Simulation summary

- LiAgClBr (space group P4/mmm), -1.2% biaxial strain in the (100) plane: PBE (remark: doubtful) longest Li–neighbour distance in the first coordination sphere 2.800 Å
- Ga2AlN3 (space group P63mc): r2SCAN calculated direct band gap 2.996 eV [lab value: Ga2AlN3 (alloy, P63mc): band gap 4.09 eV (film, photoluminescence peak)]
- LaCoO3 (space group Imma), -3% biaxial strain in the (010) plane: PBEsol atomic volume 11 Å³/atom [lab value: unstrained LaCoO3 (Pm-3m): volume 11.15 Å³/atom (diffraction)]
- BaPbNb2O6 (space group P4mm), -1% biaxial strain in the (001) plane: CHGNet 0.3.0 (machine-learned potential) strain-induced change in total energy 1.338 meV/atom, mean in-plane stress σ∥ (positive = tensile) -1.512 GPa
- Cu2FeSnS4 (space group Fmm2): PBEsol atomic volume 19 Å³/atom [lab value: Cu2FeSnS4 (P-42m): volume 19.84 Å³/atom (diffraction)]
- ScZrH4 (space group R-3m): PET-MAD-S 1.6 (machine-learned potential) Voigt–Reuss–Hill shear modulus 62.51 GPa, Young's modulus E in the Hill approximation 152.0 GPa, elastic constant C11 181.3 GPa, elastic constant C12 53.94 GPa, elastic constant C13 33.88 GPa, elastic constant C33 197.2 GPa
- Ba3SrTe4 (space group Pm-3m), +1% uniaxial strain along [110]: LDA atomic volume 39 Å³/atom
- GeSi5 (space group P3m1), at 2 GPa: GW (G0W0@PBE) calculated band gap Eg 0.9 eV
- Ga6P3AsSb2 (space group Pm): PBEsol a 6.990 Å, length of lattice vector b 4.032 Å, c lattice constant 9.864 Å, ρ_calc 4.957 g/cm³, mean nearest-neighbour distance 2.413 Å, lattice parameter β (conventional cell) 90.09 deg
- BN, two-dimensional structure: RPBE mean 2D Young's modulus 270.8 N/m
- Ga8Se7S (space group P3m1), -1% biaxial strain in the (0001) plane: PBE+D3(BJ) a 3.714 Å, c lattice constant 31.75 Å, ρ_calc 5.002 g/cm³, mean nearest-neighbour distance 2.442 Å, distance from gallium to the closest atom in its first coordination shell 2.379 Å, longest Ga–neighbour distance in the first coordination sphere 2.461 Å
- Ti2CuAl (space group P4/mmm): PET-OMat-S (machine-learned potential) lowest Γ-point phonon frequency excluding acoustic modes (imaginary reported as negative) 159.7 cm⁻¹
- Ti2Fe4O9 (space group Cc): PBE+U atomic volume 11 Å³/atom
- 3C-SiC (space group F-43m), +1.5% biaxial strain in the (110) plane: PBE strain-induced change in total energy 7.644 meV/atom, mean in-plane stress σ∥ (positive = tensile) 7.785 GPa
- NaSnN (space group P63mc), -1% uniaxial strain along [0001]: PBEsol lowest Γ-point phonon frequency excluding acoustic modes (imaginary reported as negative) 40.29 cm⁻¹, average high-frequency dielectric constant 8.380, isotropically averaged refractive index n(λ → ∞) 2.895
- AgFeC2O6 (space group R-3): PBE (remark: not the ground state) B0 70 GPa